DFT results

Cu2FeSnS4 in Fmm2, +1.5% biaxial strain in the (100) plane by DFT-LDA => magnetization M 0.00 μB/atom
SnSiO4 in Cmmm, -1% uniaxial strain along [100] by GGA-PBE (remark: without LO-TO splitting) => highest phonon wavenumber at q = 0 (without LO–TO splitting) 811 1/cm
AuInSn2 in P-3m1 by GGA-PBEsol => enthalpy of formation -0.10 eV per atom
gamma-CuI, -2.25% biaxial strain in the (111) plane by PBEsol+D3 => average volume per atom 25.0 Å^3/atom; vs measured: unstrained CuI (F-43m): volume = 29.08 Å³/atom (diffraction)
beta-Ga2O3 in C2/m, +1% uniaxial strain along [010] by GGA-PBE => calculated bandgap 1.93 eV; vs measured: unstrained Ga2O3 (β, C2/m): band gap = 4.8 eV (298 K)
Ga2InP3 in P3m1, -0.75% biaxial strain in the (0001) plane by GGA-PBEsol => conduction-band effective mass 0.09 mₑ
SnSi7 in P-43m, on the lattice of GeSi7 by PET-OMat-S (machine-learned potential) => bulk modulus 99 GPa
Pb2HfTiO6 in Pmm2 by GGA-PBE (remark: doubtful) => direction-averaged hole mass mh (harmonic mean) 0.551 mₑ
In2AlGaAs4 in P3m1, at 6 GPa by GGA-PBEsol => direction-averaged hole mass mh (harmonic mean) 0.111 mₑ
Sr2TiPbO6 in Fm-3m by GGA-PBE => average volume per atom 13.9 Å^3/atom
monoclinic NiP2 in C2/c, -0.8% biaxial strain in the (100) plane by GGA-PBEsol (remark: doubtful: the gap is so narrow that the bands may be inverted) => conduction-band effective mass 0.09 mₑ
InGa2Al3P6 in Pm, +1.5% biaxial strain in the (010) plane, other dimensions held by HSE06@PBE => calculated min. direct gap 2.178 eV